DFT results

tetragonal hafnium titanium zirconium nitride (Hf2TiZrN4) [#119], in the unit cell of Hf2TiNbN4 by PBEsol → phonon-limited basal-plane resistivity at room temperature 14.18 micro-ohm cm, c-axis electron-phonon resistivity at room temperature 17.74 micro-ohm cm, λ 0.729, mean free path of electrons at room temperature 4.782 nm
hexagonal tantalum diboride by r²SCAN → phonon-limited basal-plane resistivity at room temperature 11.69 micro-ohm cm, c-axis electron-phonon resistivity at room temperature 11.72 micro-ohm cm, λ 1.116, mean free path of electrons at room temperature 5.579 nm; vs measured: resistivity 14 μΩ cm (298 K, probably sintered sample), resistivity 32.5 μΩ cm (298 K, probably sintered sample)
hexagonal AlTi intermetallic [#194] by PBEsol → phonon-limited basal-plane resistivity at room temperature 32.15 micro-ohm cm, c-axis electron-phonon resistivity at room temperature 61.24 micro-ohm cm, λ 0.843, mean free path of electrons at room temperature 2.628 nm; vs measured: AlTi (P4/mmm): resistivity 31 μΩ cm (295 K); AlTi (phase not stated): resistivity 48.5 μΩ cm (fused sample)
tetragonal Ti2HfC2N [#107], in the unit cell of Ti2VC2N by PBEsol → phonon-limited basal-plane resistivity at room temperature 12.17 micro-ohm cm, c-axis electron-phonon resistivity at room temperature 11.70 micro-ohm cm, λ 0.370, mean free path of electrons at room temperature 10.83 nm
hcp Hf [P63/mmc] by r²SCAN → phonon-limited basal-plane resistivity at room temperature 27.84 micro-ohm cm, c-axis electron-phonon resistivity at room temperature 26.44 micro-ohm cm, λ 0.384, mean free path of electrons at room temperature 5.526 nm; vs measured: resistivity 32 μΩ cm (hexagonal, single crystal, in the basal plane, 273 K), resistivity 32.7 μΩ cm (hexagonal, single crystal, along c, 273 K), electron–phonon coupling constant 0.34 (empirical, from tunnelling, Tc and specific heat)
alpha-tantalum hemicarbide [#164] by r²SCAN → phonon-limited basal-plane resistivity at room temperature 15.40 micro-ohm cm, c-axis electron-phonon resistivity at room temperature 12.15 micro-ohm cm, λ 0.197, mean free path of electrons at room temperature 17.57 nm; vs measured: resistivity 49 μΩ cm (293 K)
rhombohedral nickel yttrium sulfide (Ni3Y2S2) [#166], in the unit cell of Ni3In2S2 by PBEsol → phonon-limited basal-plane resistivity at room temperature 27.02 micro-ohm cm, c-axis electron-phonon resistivity at room temperature 44.62 micro-ohm cm, λ 0.221, mean free path of electrons at room temperature 8.829 nm
hexagonal niobium diboride, uniaxial [0001] strain of +1% by PBEsol (remark: doubtful) → phonon-limited basal-plane resistivity at room temperature 8.781 micro-ohm cm, c-axis electron-phonon resistivity at room temperature 8.938 micro-ohm cm, λ 0.702; vs measured: unstrained NbB2 (P6/mmm): resistivity 12 μΩ cm (295 K, handbook value), electron–phonon coupling constant 0.36 (polycrystal, by McMillan's formula, McMillan formula from calorimetric Tc and Debye temperature); unstrained NbB2 (hexagonal, P6/mmm): resistivity 32 μΩ cm
rock-salt TiC [Fm-3m], -1.6% biaxial strain in the (001) plane by PBEsol → phonon-limited basal-plane resistivity at room temperature 10.68 micro-ohm cm, c-axis electron-phonon resistivity at room temperature 12.09 micro-ohm cm, λ 0.191, mean free path of electrons at room temperature 24.45 nm; vs measured: unstrained TiC (Fm-3m): resistivity 51 μΩ cm (298 K), resistivity 60 μΩ cm (298 K)
hexagonal Ta2AsP [#187] by PBEsol (remark: doubtful) → phonon-limited basal-plane resistivity at room temperature 31.22 micro-ohm cm, c-axis electron-phonon resistivity at room temperature 12.26 micro-ohm cm, λ 0.068, mean free path of electrons at room temperature 28.12 nm
Ti2CGe MAX phase [#194], uniaxial [0001] strain of +1.5% by PBEsol → phonon-limited basal-plane resistivity at room temperature 14.79 micro-ohm cm, c-axis electron-phonon resistivity at room temperature 18.07 micro-ohm cm, λ 0.299, mean free path of electrons at room temperature 9.002 nm; vs measured: unstrained Ti2CGe (211 MAX phase, P63/mmc): resistivity 30 μΩ cm (300 K)
rock-salt lanthanum monosulfide, (001) biaxial strain, ε = +2% by PBEsol → phonon-limited basal-plane resistivity at room temperature 16.93 micro-ohm cm, c-axis electron-phonon resistivity at room temperature 14.29 micro-ohm cm, λ 0.382, mean free path of electrons at room temperature 7.465 nm; vs measured: unstrained LaS (NaCl type, Fm-3m): resistivity 30 μΩ cm